Computed values

rock-salt tantalum monoxide was studied in DFT-r2SCAN, where its E_f equals -1.0 eV/atom.
Sc2YAl2N5 (space group R3m, no. 160) was studied in DFT-PBEsol (remark: without LO-TO splitting), where its highest phonon wavenumber at q = 0 (without LO–TO splitting) equals 698 cm⁻¹.
Within DD-r2SCANH, TiSi5C6 (space group R3) is found to have a calculated smallest direct gap of 3.222 eV.
MgInGaTe4 (space group I-4, no. 82) was studied in DFT-PBEsol (remark: without LO-TO splitting), where its highest phonon wavenumber at q = 0 (without LO–TO splitting) equals 250 cm⁻¹.
Within r2SCAN+SOC, Lu2N (space group R-3m) is found to have an E_f of -1.3 eV/atom.
Sc2PbTiO6 (space group R3, no. 146) was studied in DFT-r2SCAN (remark: without LO-TO splitting), where its highest phonon wavenumber at q = 0 (without LO–TO splitting) equals 685 cm⁻¹.
CoNiGe2Si2 (space group R-3m) was studied in DFT-HSE06 (remark: without LO-TO splitting), where its highest phonon wavenumber at q = 0 (without LO–TO splitting) equals 336 cm⁻¹.
Within DFT-r2SCAN, Ti5Zr (space group P-62m) is found to have a volume per atom of 18 Å³ per atom.
CuAl2 (space group Cmcm) was studied in DFT (LDA), where its average DOS within approximately ±0.2 eV of the Fermi level equals 0.334 states/eV per atom.
HfNbPd (space group P4/nmm) was studied in DFT-r2SCAN (remark: doubtful), where its ħω_p (directional average) equals 4.277 eV and its Drude ħω_p (ab-plane component) equals 4.363 eV.
TaNbGe (space group Fmmm) (-1% uniaxial strain along [001]) was studied in DFT-PBEsol, where its volume per atom equals 17 Å³ per atom.
Ag2ZnSiS4 (space group Pc) (-1.5% biaxial strain in the (010) plane) was studied in DFT-HSE06, where its volume per atom equals 21 Å³ per atom.
Within DFT-HSE06, L12 VIr3 is found to have a lowest optical phonon frequency at Γ (imaginary shown as negative) of 118.0 cm⁻¹.
rock-salt TiC (space group Fm-3m) (+1.5% uniaxial strain along [001]) was studied in MEAM (force field), where its volume per atom equals 11 Å³ per atom. Experiment gives unstrained TiC (Fm-3m) a volume of 10.13 Å³/atom (diffraction).
Within DFT-r2SCAN, YPt2Cu (space group P4/mmm, no. 123) (in the YPt2Pd lattice) is found to have an average DOS within approximately ±0.2 eV of the Fermi level of 0.197 states/eV per atom, a ⟨v_F⟩ of 7.162 10⁵ m/s, a ħω_p (directional average) of 4.157 eV, a Drude ħω_p (ab-plane component) of 4.019 eV, a ħω_p,c of 4.421 eV and an orientationally averaged ρλ figure of merit of 22.78 10⁻¹⁶ Ω m².
Mg5GaSn (space group P4/mmm, no. 123) was studied in DFT-HSE06 (remark: without LO-TO splitting), where its highest phonon wavenumber at q = 0 (without LO–TO splitting) equals 272 cm⁻¹.
Within r2SCAN+rVV10, stannite-type CZTS (uniaxial strain ε = +3% along [100]) is found to have a calculated smallest direct gap of 0.259 eV.
Within PBEsol+DMFT, LaPd2As2 (space group Fmmm) is found to have a largest long-lived d-shell local moment in the paramagnetic state of 0.000 Bohr magnetons, a largest instantaneous d-shell moment m_inst of 0.731 Bohr magnetons and a quasiparticle mass enhancement factor m*/m_b of 1.016.
Within DFT-PBEsol, SrPd2P2 (space group P4/mmm) is found to have a ρ × λ parallel to the c axis of 16.23 10⁻¹⁶ Ω m².
Ti2Pt2SnSi (space group R3m, no. 160) was studied in PET-OMat-S (machine-learned potential), where its elastic constant C44 equals 59.24 GPa, its ν_H equals 0.313, its longitudinal sound speed in the polycrystalline material equals 4.950 km s⁻¹, its speed of sound (shear waves, polycrystal) equals 2.582 km s⁻¹ and its Debye temperature from elastic wave velocities equals 324.5 K.
Within DFT-PBEsol, CaAu5 (space group F-43m) (on the lattice of SrAu5) is found to have an intrinsic resistivity at 300 K of 33 micro-ohm cm.
Within HSEsol, Rb2HfCl2I4 (space group C2/m, no. 12) (uniaxial strain ε = -1% along [100]) (remark: without LO-TO splitting) is found to have a highest phonon wavenumber at q = 0 (without LO–TO splitting) of 299 cm⁻¹.
RbLaO2 (space group P63/mmc, no. 194) was studied in DFT-PBEsol, where its m_h* (harmonic average over directions) equals 1.533 m0, its Hill-averaged shear modulus G_H equals 33.15 GPa, its VRH-averaged elastic modulus E equals 85.98 GPa, its elastic constant C11 equals 156.0 GPa and its elastic constant C12 equals 58.88 GPa.
Ni2CuSi (space group I4/mmm, no. 139) was studied in DFT-PBEsol, where its incompressibility equals 219 GPa.
Within DFT-r2SCAN, InGa3As2Sb2 (space group Amm2) (remark: without LO-TO splitting) is found to have a highest phonon wavenumber at q = 0 (without LO–TO splitting) of 231 cm⁻¹.
AgRhF4 (space group Cmmm, no. 65) was studied in HSE06+D3(BJ), where its lowest optical phonon frequency at Γ (imaginary shown as negative) equals -27.89 cm⁻¹.
Na2HfWO6 (space group R-3, no. 148) was studied in DFT-HSE06, where its calculated band-gap energy equals 3.9 eV.
TaBiO5 (space group P4/n, no. 85) was studied in r2SCAN+D3(BJ) (remark: doubtful), where its ε(0) equals 55.
AuCuF6 (space group R-3, no. 148) was studied in HISS (remark: doubtful), where its m_h* (harmonic average over directions) equals 0.467 m0.
Within DFT-r2SCAN, KHCl2 (space group I4/mcm, no. 140) (in the KHBr2 lattice) is found to have an ε(0) of 21.
Within DFT-PBEsol, Pb5S3Se2 (space group C2/m) is found to have an incompressibility of 57 GPa.
Within rVV10, Sn3GeO4 (space group I4mm, no. 107) is found to have a highest Γ-point phonon frequency of the simulation cell of 499.0 cm⁻¹.